{"formula": "AlB3N4", "sg": "Imm2", "xc": "PBE+D3(BJ)", "mean atomic volume [Å3/atom]": 10}
{"formula": "CuMnAs", "sg": "Pmm2", "xc": "SevenNet-l3i5 (machine-learned potential)", "mean atomic volume [Å3/atom]": 14}
{"formula": "ordered Hf0.25Ti0.75O2", "sg": "Cmmm", "case": "uniaxial strain ε = -0.75% along [010]", "xc": "DFT-PBE", "mean atomic volume [Å3/atom]": 11}
{"formula": "Ge6 Pb1 Sn1", "sg": "P3m1", "xc": "DFT (r2SCAN)", "mean atomic volume [Å3/atom]": 27}
{"formula": "Bi2 Ge3 Te6", "sg": "R3m", "case": "ε_biax = -0.5% in the (0001) plane", "experiment": "unstrained Bi2 Ge3 Te6 (R3m): volume 28.37 Å³/atom (diffraction)", "xc": "rev-vdW-DF2", "mean atomic volume [Å3/atom]": 31}
{"formula": "Au5 K1", "sg": "P6/mmm", "experiment": "volume 20.75 Å³/atom (diffraction)", "xc": "DFT (r2SCAN)", "mean atomic volume [Å3/atom]": 22}
{"formula": "Co2 Te3", "sg": "R-3", "xc": "MACE-MPA-0 (machine-learned potential)", "mean atomic volume [Å3/atom]": 21}
{"formula": "HfTi2NbN4", "sg": "P4mm", "case": "+1.5% biaxial strain in the (100) plane", "xc": "DFT-PBEsol", "mean atomic volume [Å3/atom]": 10}
{"formula": "N2 Sr1 Zr1", "sg": "R-3m", "case": "ε_biax = -1.6% in the (0001) plane", "xc": "DFT (LDA)", "mean atomic volume [Å3/atom]": 14}
{"formula": "tellurium-I", "case": "ε_biax = +2% in the (0001) plane", "experiment": "unstrained Te (P3121): volume 33.99 Å³/atom (diffraction)", "xc": "MACE-MPA-0+D3(BJ) (machine-learned potential)", "remark": "doubtful: it relaxed to a cell whose proportions differ from the given one's by over 8%", "mean atomic volume [Å3/atom]": 31}
{"formula": "N3 Nb1 Zr2", "sg": "Immm", "case": "ε_biax = -1.2% in the (001) plane", "xc": "PET-MAD-S 1.6 (machine-learned potential)", "mean atomic volume [Å3/atom]": 12}
{"formula": "ordered Hf0.5Zr0.5WMo", "sg": "Imm2", "xc": "DFT-PBE", "mean atomic volume [Å3/atom]": 18}
{"formula": "ordered CuTa0.5Nb0.5O3", "sg": "R-3", "xc": "MACE-MPA-0 (machine-learned potential)", "mean atomic volume [Å3/atom]": 11}
{"formula": "Cu3Au-type Pt3Zn", "experiment": "volume 14.75 Å³/atom (diffraction)", "xc": "CHGNet 0.3.0 (machine-learned potential)", "mean atomic volume [Å3/atom]": 15}
{"formula": "Hf4 Pt1 Si3", "sg": "Pm", "xc": "DFT-PBE", "mean atomic volume [Å3/atom]": 18}
{"formula": "Mn3TeO6 (manganese orthotellurate)", "sg": "R-3", "case": "ε_biax = -1.5% in the (11-20) plane", "experiment": "unstrained Mn3TeO6 (R-3): volume 12.11 Å³/atom (293 K, diffraction)", "xc": "DFT (r2SCAN)", "remark": "not the ground state", "mean atomic volume [Å3/atom]": 12}